First-principles data

GLLB-SC predicts that Ga4N3Cl3 [Cm] (remark: doubtful) has a directionally averaged hole effective mass (harmonic mean) of 6.582 m_0.
GLLB-SC predicts that a two-dimensional structure of α-HfNCl (1 layer) has an electron effective mass of 0.47 m_0.
DFT (LDA) predicts that a slab cut parallel to the (11-20) plane of CoAg (about 8 Å thick ({110} on the underlying cubic axes), with Pd for the outermost Ag) has a mean density of states in a window of roughly ±0.2 eV centred on EF of 1.254 states/eV per atom, a spin polarization near EF of -78.17 % and a highest spin magnetic moment among all atomic sites of 1.905 Bohr magnetons.
DFT-PBE gives Zn15P2S13 [P1] (far pair) (remark: doubtful) a defect–defect interaction energy (negative if attractive) of -0.099 eV.
rev-vdW-DF2 predicts that Cd2HgSTe2 [Imm2] has an atomic volume of 32.8 A^3/atom.
revPBE predicts that Ga2AlN3(010) surface [Imm2] (14.3 Å film) (remark: doubtful: it includes the strain energy of another functional's geometry) has a specific surface energy of 1.72 J/m2.
RPBE gives L11 NiCu(11-20) surface (7.4 Å film) (remark: doubtful) a magnetic moment per atom of 0.19 μB per atom.
DFT-r2SCAN gives a two-dimensional structure of ZrTiSe4 a VBM depth below vacuum of 5.55 eV.
MACE-MPA-0 (machine-learned potential) predicts that a neutral Al interstitial (Al_i) in In3GaAl2P6 [P-4m2] (24-atom cell, from the pure elements) has a formation energy E_f of 2.35 eV.
PET-OMat-S+D3(BJ) (machine-learned potential) gives Ti2PtNiSi2 [Pmc21] a formation energy from the elements of -0.99 eV atom⁻¹.
r2SCAN+rVV10 gives Janus SnSSe [P3m1] (remark: doubtful: it includes the strain energy of another functional's geometry) a formation energy from the elements of -0.51 eV atom⁻¹.
SevenNet-0 (machine-learned potential) gives Al substituting for Ge (site 1 of 2) in GeSi2N4 [Pm] (1 in 4) a substitution energy E_sub of -1.49 eV.
DFT (LDA) predicts that Nb2Mo3W [P3m1] has a mean density of states in a window of roughly ±0.4 eV centred on EF of 0.546 states/eV per atom and a ΔE_mix vs. P-3m1 NbMo2 and P-3m1 NbW2 of 0.355 meV atom⁻¹.
rev-vdW-DF2 gives a neutral H interstitial (H_i) in Cd4Zn2S5Se [P1] (24-atom cell, from the pure elements) (remark: doubtful: it includes the strain energy of another functional's geometry) a formation energy E_f of 1.85 eV.
DFT-PBE predicts that TiIrO4 [Cmmm] has an atomic volume of 10.9 A^3/atom.
DFT-PBEsol predicts that Y2ScAlO6(11-20) surface [R-3] (8.2 Å film) has a VBM depth below vacuum of 6.09 eV.
DFT-PBEsol gives the (010) surface of ZrRuP [Pnma] (3.9 Å film) a workfunction of 4.08 eV.
SCAN predicts that neutral antisite In on the Ga sublattice (In_Ga) (site 3 of 4) in InGa4AlN6 [P3m1] (36-atom cell, from the pure elements) (remark: doubtful: it includes the strain energy of another functional's geometry) has a formation energy E_f of 1.09 eV.
DFT-PBE predicts that the (001) surface of TiGeSi [C2/c] (6.5 Å film) has a specific surface energy of 1.68 J/m2.
Experiment gives bulk CuScO2 (3-layer polytype, R-3m) an optical gap of 3.88 eV (powder, UV-vis absorption spectra). DFT-PBE predicts that the (10-10) surface of delafossite CuScO2 [R-3m] (4.6 Å film) has a calculated energy gap of 0.00 eV.
PBE0 predicts that K2BrCl [P4/mmm] has a calculated energy gap of 6.46 eV.
PBE0@PBE gives a two-dimensional structure of In6Se5S (remark: doubtful) an EA of 3.68 eV.
rev-vdW-DF2 gives Ge2MnTe4 [R3m] a magnetic moment per atom of 0.46 μB per atom.
DFT-PBEsol gives hexagonal PtSn(11-20) surface (8.2 Å film) a workfunction of 4.65 eV.